Calculated properties

Task: estimate the N12-SX result for a two-dimensional (2D) nanosheet of RuInI₆ [C2] (1 layer).
Answer: valence band maximum below the vacuum level 6.26 eV

Q: What does vdW-DF2 give for La₂FeZnC [P4/mmm]?
A: The density of states within about 0.4 eV of the Fermi energy is 0.721 states/eV per atom.

Q: What does DFT (r2SCAN) give for Li substituting for Cu (next to 8 Cu and 4 Ni) in NiCu3 [P4/mmm] (1 in 24)?
A: The ΔE_sub is -0.01 eV.

Q: What does rev-vdW-DF2 give for Ta substituting for Y (site 1 of 2) in cubic Y2O3 [Ia-3] (1 in 16) (remark: doubtful: differences from other cells or methods may come from unequal k-meshes, smearings or other settings)?
A: The largest local magnetic moment (spin contribution) is 0.713 μB.

Q: What does SOGGA give for O incorporated on the F sublattice in MgVF₆ [R3̄] (1 in 24) (remark: doubtful: the cells may differ in a second way, such as a distortion that only some of them made, so their differences needn't come from the stated change)?
A: The density of states within about 0.4 eV of the Fermi energy is 0.446 states/eV per atom.

Task: estimate the PET-MAD-S 1.6 (machine-learned potential) result for a neutral Ge vacancy defect in Hf₄AuGeN₂ [P6̄m2] (32-atom cell, from the pure elements).
Answer: formation energy 1.95 eV

Q: What does r2SCANh give for As substituting for O (3-fold site) in monoclinic HfO2 [P21/c] (1 in 16)?
A: The calculated largest energy gap near the Fermi level is 1.784 eV, the calculated energy of the lowest unoccupied state relative to the highest occupied state is 1.784 eV, the total spin moment per cell is 1 μB and the largest local magnetic moment (spin contribution) is 0.426 μB.
When undoped HfO2 (monoclinic, P21/c) is measured, the band gap is 5.7 eV.

Q: What does MGGAC give for a neutral Se antisite on the Sn site (site 3 of 3) in ZrSn₃S₅Se₃ [P3m1] (36-atom cell)?
A: The calculated largest energy gap near the Fermi level is 1.647 eV and the calculated energy of the lowest unoccupied state relative to the highest occupied state is 1.647 eV.

Task: estimate the hybrid DFT (HSE06) result for the (100) face of BaAu₂BiSb [P4/nmm] (9.9 Å film).
Answer: density of states within about 0.2 eV of the Fermi energy 0.264 states/eV per atom

Q: What does DFT (r2SCAN) give for V₅Al₄ [I4/mmm]?
A: The E_f is -0.21 eV per atom.

Task: estimate the DFT (r2SCAN) result for Li incorporated on the Al sublattice in B2 rhodium aluminide (1 in 16).
Answer: ΔE_sub 0.59 eV

Q: What does DFT (r2SCAN) give for Y3TaO7 [Cmcm]?
A: The a-axis length is 7.405 Å, the lattice parameter b is 10.49 Å and the c-axis lattice parameter is 7.466 Å.

Task: estimate the r2SCAN0 result for Gd incorporated on the Ca sublattice in CaSnO₃ (calcium stannate) [R3̄] (12.5% Gd).
Answer: calculated largest energy gap near the Fermi level 5.092 eV and calculated energy of the lowest unoccupied state relative to the highest occupied state 0.000 eV
Experimentally, undoped CaSnO3 (R-3) has a band gap of 4.4 eV (powder, optical absorption).

Q: What does hybrid DFT (HSE06) give for the (110) face of Zr₄NiZn₃ [P4/mmm] (6.9 Å film)?
A: The calculated energy gap is 0.00 eV.

Task: estimate the DFT (r2SCAN) result for the (110) face of Pt₂Ni₈Ga [C2/m] (3.5 Å film).
Answer: density of states within about 0.2 eV of the Fermi energy 0.857 states/eV per atom, spin polarisation of the electronic states near the Fermi level -53.56 % and largest local magnetic moment (spin contribution) 0.929 μB

Q: What does hybrid DFT (HSE06) give for the (10-10) surface of NiAuIn2 [P-3m1] (14.4 Å film)?
A: The density of states within about 0.2 eV of the Fermi energy is 0.315 states/eV per atom.

Task: estimate the DFT (PBEsol) result for Sn2SiGe3 [I-4m2].
Answer: density of states within about 0.2 eV of the Fermi energy 0.041 states/eV per atom, Voigt–Reuss–Hill shear modulus 36.14 GPa, polycrystalline Young's modulus (Hill) 90.19 GPa, stiffness matrix element C11 111.1 GPa, stiffness matrix element C12 26.91 GPa and stiffness matrix element C13 41.52 GPa

Task: estimate the Hartree-Fock result for Ta incorporated on the Ga sublattice in beta-gallium(II) sulfide (1 in 16).
Answer: calculated energy of the lowest unoccupied state relative to the highest occupied state 7.091 eV

Q: What does WC give for a neutral P vacancy defect (site 4 of 6) in In₃Ga₅P₈ [Pmm2] (32-atom cell, from the pure elements) (remark: doubtful: it includes the strain energy of another functional's geometry)?
A: The formation energy is 2.99 eV.

Task: estimate the PBEsol+D3(BJ) result for a (11-20) film of BeZnS2 (about 7 Å thick ({110} on the underlying cubic axes)).
Answer: valence band maximum below the vacuum level 6.31 eV

Task: estimate the DFT (r2SCAN) result for the (101̄0) face of CaY₂Cu₆ [P6/mmm] (6.3 Å film).
Answer: work function φ 3.68 eV

Task: estimate the DFT (r2SCAN) result for RuNi3Cu2 [P3m1] (remark: doubtful).
Answer: stiffness matrix element C44 79.36 GPa, ν (Hill average) 0.314, polycrystalline longitudinal sound velocity 5.801 km/s, polycrystalline transverse sound velocity 3.022 km/s and Debye temperature from elastic constants 446.0 K

Q: What does HISS give for the (100) surface of Hf2Si [I4/mcm] (13.0 Å film)?
A: The density of states within about 0.2 eV of the Fermi energy is 0.390 states/eV per atom.

Task: estimate the PBEsol+SOC result for a neutral Ca vacancy defect in monazite-type calcium selenate [P2₁/c] (24-atom cell).
Answer: total spin moment per cell 1.994 μB, largest local magnetic moment (spin contribution) 0.456 μB and largest single-atom μ_orb (magnitude) 0.003 μB

Q: What does DFT (LDA) give for Au substituting for Co (site 2 of 2) in RuCo3Si8 [Fmmm] (1 in 6)?
A: The density of states within about 0.4 eV of the Fermi energy is 0.357 states/eV per atom.

Task: estimate the PBEsol+DMFT result for a neutral O interstitial in VGa2O4 [Imma] (28-atom cell).
Answer: largest local d moment surviving at long times in the paramagnet 2.897 μB and largest instantaneous d-electron local moment 2.987 μB

Q: What does PET-OMat-S (machine-learned potential) give for Pt₃Au₂Cu₄ [C2/m] (remark: without LO-TO splitting)?
A: The highest optical phonon frequency at Γ is 200 cm-1.

Q: What does DFT (PBEsol) give for the (112̄0) face of ScInAl₂N₄ [P3m1] (8.3 Å film)?
A: The calculated minimum vertical band gap is 1.532 eV.

Q: What does r2SCAN+rVV10 give for Ru substituting for Al in AgAlTe2 [I-42d] (1 in 10)?
A: The total spin moment per cell is 1 μB and the largest local magnetic moment (spin contribution) is 0.790 μB.

Task: estimate the r2SCAN+rVV10 result for a substitutional Hf atom in fcc cobalt (12.5% Hf).
Answer: density of states within about 0.4 eV of the Fermi energy 0.598 states/eV per atom, spin polarisation of the electronic states near the Fermi level -66.64 %, total spin moment per cell 10.58 μB and largest local magnetic moment (spin contribution) 2.040 μB

Q: What does SCAN+rVV10 give for Ga incorporated on the Be sublattice in wurtzite-derived beryllium silicon nitride (1 in 8)?
A: The calculated largest energy gap near the Fermi level is 3.709 eV and the calculated energy of the lowest unoccupied state relative to the highest occupied state is 0.931 eV.

Q: What does SevenNet-l3i5 (machine-learned potential) give for Cd substituting for Zn in ZnGeO3 [Pnma] (1 in 8)?
A: The ΔE_sub is 0.89 eV.